Calculated properties

TaYO4 in #115
functional: DFT (PBE)
calculated direct band gap: 2.793 eV
experimental value: TaYO4 (C2/c): band gap = 5.0 eV (transmittance)

cubic TiSrO3, under 16 GPa
functional: AM05
calculated direct band gap: 2.226 eV
experimental value: TiSrO3 (Pm-3m) at ambient pressure: smallest direct gap = 3.85 eV (spectroscopic ellipsometry at room temperature)

GeSc2SeTe3 in #44, uniaxial ε_[010] = +1.6%, ε⊥ = 0
functional: DFT (r2SCAN)
calculated direct band gap: 0.627 eV

Cu7NaO4 in #10
functional: B3LYP
calculated direct band gap: 2.618 eV

ordered Mg0.25Cd0.25Zn0.5O in #156, -0.75% isotropic strain within the (0001) plane
functional: HSE06@PBE
calculated direct band gap: 1.904 eV

CuLuNBr in #156
functional: HSE06+D3(BJ)
calculated direct band gap: 3.382 eV

Sc2GeSiO7 in #8, -1.6% isotropic strain within the (001) plane
functional: hybrid DFT (HSE06)
calculated direct band gap: 6.784 eV

CSi5N8 in #82
functional: vdW-DF-cx
calculated direct band gap: 2.470 eV

CdGeI4 in #6, -1.5% [010] uniaxial strain
functional: PBE+D3(BJ)
calculated direct band gap: 2.199 eV

ordered In0.5Ga0.5P0.5As0.5 in #156, +3% isotropic strain within the (0001) plane
functional: PBE0
calculated direct band gap: 1.034 eV

InGaP2 in P3m1, -4.5% biaxial strain in the (0001) plane
functional: PBE0
calculated direct band gap: 2.252 eV
experimental value: unstrained Ga0.5In0.5P (alloy, F-43m): band gap = 1.85 eV (direct)

InBP2 in P-4m2
functional: revTPSS
remark: doubtful: the gap is so narrow that the bands may be crossed or inverted
calculated direct band gap: 0.491 eV

β-PbF2, +1.5% [110]/[001] shear strain
functional: GW (G0W0 from PBE)
calculated direct band gap: 6.515 eV
experimental value: unstrained PbF2 (CaF2 type, Fm-3m): band gap = 5.0 eV (approximate)

AlIn2N3 in #164
functional: DFT (PBEsol)
calculated direct band gap: 0.903 eV

ordered Sn0.5Ge0.5Se in #26, -2% [100] uniaxial strain
functional: HSE06@PBE
calculated direct band gap: 1.399 eV

ordered Sc0.6In0.2Ga0.2N in #8
functional: DFT-LDA
calculated direct band gap: 1.384 eV